DFT results

SnZrF6 (P2/c, monoclinic) by rev-vdW-DF2 => calculated electronic band gap 4.10 eV
In3Al2As4Sb (Cm), (010) surface, 8.5 Å film by HSE06+D3(BJ) => calculated electronic band gap 1.70 eV
BaAg2S2 (P-3m1), (11-20) surface, 4.3 Å film by PBE0@PBE => calculated electronic band gap 3.04 eV
BiSbSe3 (Pnma, orthorhombic) by PW91 => calculated electronic band gap 0.92 eV
SnSi3Ge4 (Amm2) by DFT-LDA => calculated electronic band gap 0.00 eV
Na2TaNbS6 (R3, rhombohedral) by DFT (PBEsol) => calculated electronic band gap 1.35 eV
WZ AlAs, (10-10) slab, 6.9 Å thin film by HSE06@PBE => calculated electronic band gap 2.25 eV; vs measured: bulk AlAs (F-43m): band gap = 2.15 eV (300 K)
wurtzite GaP (P63mc), (11-20) surface, 3.9 Å film by HSE06@PBE => calculated electronic band gap 2.74 eV; vs measured: GaP (P63mc): band gap = 2.19 eV (nanostructure, film, 10 K, photoluminescence excitation)
MgZn5O6 (P31m, trigonal) by DFT (PBEsol) => calculated electronic band gap 1.13 eV
Nb2O5 (Pmmn, orthorhombic) by DFT (PBE) => calculated electronic band gap 2.19 eV; vs measured: Nb2O5 (phase not stated): band gap = 3.4 eV (n-type)
B3NP2 (Imm2, orthorhombic), (100) slab, 9.0 Å thin film by DFT (r2SCAN) => calculated electronic band gap 1.39 eV
ilmenite-type NaNbO3 (R-3), (10-11) surface, 17.7 Å film by HSE06@PBE => calculated electronic band gap 5.82 eV; vs measured: bulk NaNbO3 (perovskite, Pbcm): band gap = 3.3 eV